[DFT (r2SCAN)] Mn3Pd5Sn2 (R-3m, No. 166): maximum local magnetic moment = 4.25 Bohr magnetons, magnetization = 0.63 T, abs(P(E_F)) = 7 %, energy of the lowest non-ferromagnetic order relative to the ferromagnetic state = -13 meV per magnetic atom
[DFT (r2SCAN)] PrThCo4 (Pmmm, No. 47) (remark: 4f moments left out): maximum local magnetic moment = 1.73 Bohr magnetons, magnetization = 0.00 T, abs(P(E_F)) = 0.00 %, energy of the lowest non-ferromagnetic order relative to the ferromagnetic state = -34 meV per magnetic atom
[r²SCAN+rVV10] Mg3MnTe4 (Pmn21, No. 31): maximum local magnetic moment = 4.41 Bohr magnetons, magnetization = 0.00 T, energy of the lowest non-ferromagnetic order relative to the ferromagnetic state = -1 meV per magnetic atom
[DFT (r2SCAN)] Ca7GeRu16O48 (P31m, No. 157): maximum local magnetic moment = 1.43 Bohr magnetons, magnetization = 0.00 T, energy of the lowest non-ferromagnetic order relative to the ferromagnetic state = -141 meV per magnetic atom
[r²SCAN+rVV10] (NO2)8Tc(AsF6)7F6 (P1, No. 1) (remark: the magnetic order is undecided): maximum local magnetic moment = 1.06 Bohr magnetons, magnetization = 0.02 T, energy of the lowest non-ferromagnetic order relative to the ferromagnetic state = 0.0 meV per magnetic atom
[r²SCAN+U+rVV10] Ca2TaMoO6 (P21/c): maximum local magnetic moment = 1.69 Bohr magnetons, magnetization = 0.00 T, energy of the lowest non-ferromagnetic order relative to the ferromagnetic state = -15 meV per magnetic atom
[DFT (r2SCAN)] GdCuGa2 (Cmcm, No. 63): maximum local magnetic moment = 7.13 Bohr magnetons, magnetization = 1.19 T, abs(P(E_F)) = 25 %, energy of the lowest non-ferromagnetic order relative to the ferromagnetic state = 11 meV per magnetic atom
[r²SCAN+rVV10] NiAl2Se4 (P-3m1, No. 164): maximum local magnetic moment = 1.36 Bohr magnetons, magnetization = 0.00 T, energy of the lowest non-ferromagnetic order relative to the ferromagnetic state = -33 meV per magnetic atom
[DFT (r2SCAN)] Fe2Co2Ga (R-3m, No. 166): maximum local magnetic moment = 2.87 Bohr magnetons, magnetization = 1.74 T, abs(P(E_F)) = 39 %, energy of the lowest non-ferromagnetic order relative to the ferromagnetic state = 155 meV per magnetic atom
[r²SCAN+U] BaNi2F6 (P-31m) (remark: the magnetic order is undecided): maximum local magnetic moment = 1.75 Bohr magnetons, magnetization = 0.34 T, energy of the lowest non-ferromagnetic order relative to the ferromagnetic state = 0.0 meV per magnetic atom
[DFT (r2SCAN)] TiIr3Al2 (P-3m1, No. 164) (remark: the magnetic order is undecided): maximum local magnetic moment = 0.30 Bohr magnetons, magnetization = 0.13 T, abs(P(E_F)) = 73 %, energy of the lowest non-ferromagnetic order relative to the ferromagnetic state = 3 meV per magnetic atom
[DFT (r2SCAN)] La4FeSi5O18 (Pm, No. 6) (remark: the magnetic order is undecided): maximum local magnetic moment = 2.90 Bohr magnetons, magnetization = 0.11 T, energy of the lowest non-ferromagnetic order relative to the ferromagnetic state = 0.0 meV per magnetic atom
[r²SCAN+U] Lu16Cu15VO48 (P1, No. 1) (remark: the magnetic order is undecided): maximum local magnetic moment = 0.61 Bohr magnetons, magnetization = 0.00 T, abs(P(E_F)) = 90 %, energy of the lowest non-ferromagnetic order relative to the ferromagnetic state = -5 meV per magnetic atom
[B3LYP] Lu7Bi8MnO32 (C2, No. 5) (remark: the magnetic order is undecided): maximum local magnetic moment = 3.37 Bohr magnetons, magnetization = 0.07 T
[DFT (r2SCAN)] Fe5Co4Ge (R-3m): maximum local magnetic moment = 2.98 Bohr magnetons, magnetization = 2.04 T, abs(P(E_F)) = 46 %, energy of the lowest non-ferromagnetic order relative to the ferromagnetic state = 51 meV per magnetic atom
[DFT (r2SCAN)] Ni3Rh2 (R-3m, No. 166): maximum local magnetic moment = 1.01 Bohr magnetons, magnetization = 0.74 T, abs(P(E_F)) = 60 %, energy of the lowest non-ferromagnetic order relative to the ferromagnetic state = 29 meV per magnetic atom
[DFT (r2SCAN)] Ce3YAu8In4 (R-3m) (remark: the magnetic order is undecided): maximum local magnetic moment = 0.92 Bohr magnetons, magnetization = 0.00 T, abs(P(E_F)) = 0.00 %, energy of the lowest non-ferromagnetic order relative to the ferromagnetic state = -2 meV per magnetic atom
[DFT (LDA)] Zr15MnSi16 (C2, No. 5): maximum local magnetic moment = 2.66 Bohr magnetons, magnetization = 0.06 T, abs(P(E_F)) = 13 %, energy of the lowest non-ferromagnetic order relative to the ferromagnetic state = 10 meV per magnetic atom
[DFT (r2SCAN)] Ca3Fe3N5 (P1): maximum local magnetic moment = 2.98 Bohr magnetons, magnetization = 0.00 T
[r²SCAN+rVV10] Ti3TaIn2 (Cmmm) (remark: the magnetic order is undecided): maximum local magnetic moment = 0.47 Bohr magnetons, magnetization = 0.00 T, abs(P(E_F)) = 0.00 %, energy of the lowest non-ferromagnetic order relative to the ferromagnetic state = -4 meV per magnetic atom
[r²SCAN+U] Mn6Au(P3O10)(P2O7)2 (P21/m): maximum local magnetic moment = 4.27 Bohr magnetons, magnetization = 0.00 T, energy of the lowest non-ferromagnetic order relative to the ferromagnetic state = -2 meV per magnetic atom
[DFT (r2SCAN)] Co8Cu (I4/mmm, No. 139): maximum local magnetic moment = 1.95 Bohr magnetons, magnetization = 1.75 T, abs(P(E_F)) = 60 %, energy of the lowest non-ferromagnetic order relative to the ferromagnetic state = 225 meV per magnetic atom
[DFT (r2SCAN)] MnAu4 (I4/m, No. 87): maximum local magnetic moment = 4.29 Bohr magnetons, magnetization = 0.60 T, abs(P(E_F)) = 5 %, energy of the lowest non-ferromagnetic order relative to the ferromagnetic state = 21 meV per magnetic atom; vs experiment: ordered moment = 4.15 μB (for Mn), saturation moment per atom = 0.83 μB (Ni4Mo type, 0 K, ordered state)
[hybrid DFT (HSE06)] Ba5Yb8Zn4O21 (I4/m, No. 87) (remark: the magnetic order is undecided): maximum local magnetic moment = 0.98 Bohr magnetons, magnetization = 0.00 T, energy of the lowest non-ferromagnetic order relative to the ferromagnetic state = 0.0 meV per magnetic atom
[DFT (r2SCAN)] V9Fe3Ga4 (P-43m, No. 215): maximum local magnetic moment = 1.92 Bohr magnetons, magnetization = 0.49 T, abs(P(E_F)) = 21 %
[DFT (r2SCAN)] NbVCo (Amm2, No. 38): maximum local magnetic moment = 1.48 Bohr magnetons, magnetization = 0.00 T, abs(P(E_F)) = 0.00 %, energy of the lowest non-ferromagnetic order relative to the ferromagnetic state = -10 meV per magnetic atom
[r²SCAN+rVV10] alpha-MnMoO4 (C2/m): maximum local magnetic moment = 4.05 Bohr magnetons, magnetization = 0.00 T, energy of the lowest non-ferromagnetic order relative to the ferromagnetic state = -15 meV per magnetic atom
[DFT (r2SCAN)] vaesite (nickel disulfide): maximum local magnetic moment = 1.31 Bohr magnetons, magnetization = 0.00 T, energy of the lowest non-ferromagnetic order relative to the ferromagnetic state = -90 meV per magnetic atom; vs experiment: ordered moment = 1.205 μB (for Ni, 1.5 K, time-of-flight neutron powder diffraction)
[DFT (r2SCAN)] Ti4SiN2 (P63/mmc, No. 194) (remark: the magnetic order is undecided): maximum local magnetic moment = 0.23 Bohr magnetons, magnetization = 0.12 T, abs(P(E_F)) = 15 %, energy of the lowest non-ferromagnetic order relative to the ferromagnetic state = 1 meV per magnetic atom
[DFT (r2SCAN)] Ce7O12 (R-3) (remark: the magnetic order is undecided): maximum local magnetic moment = 0.58 Bohr magnetons, magnetization = 0.16 T, abs(P(E_F)) = 100 %, energy of the lowest non-ferromagnetic order relative to the ferromagnetic state = 4 meV per magnetic atom
[r²SCAN+U] Mg2CoV2O8 (Cmce) (remark: the magnetic order is undecided): maximum local magnetic moment = 2.59 Bohr magnetons, magnetization = 0.24 T, energy of the lowest non-ferromagnetic order relative to the ferromagnetic state = 0.0 meV per magnetic atom
[DFT (r2SCAN)] VCoPt2 (P4/mmm): maximum local magnetic moment = 1.85 Bohr magnetons, magnetization = 0.02 T, abs(P(E_F)) = 79 %, energy of the lowest non-ferromagnetic order relative to the ferromagnetic state = -124 meV per magnetic atom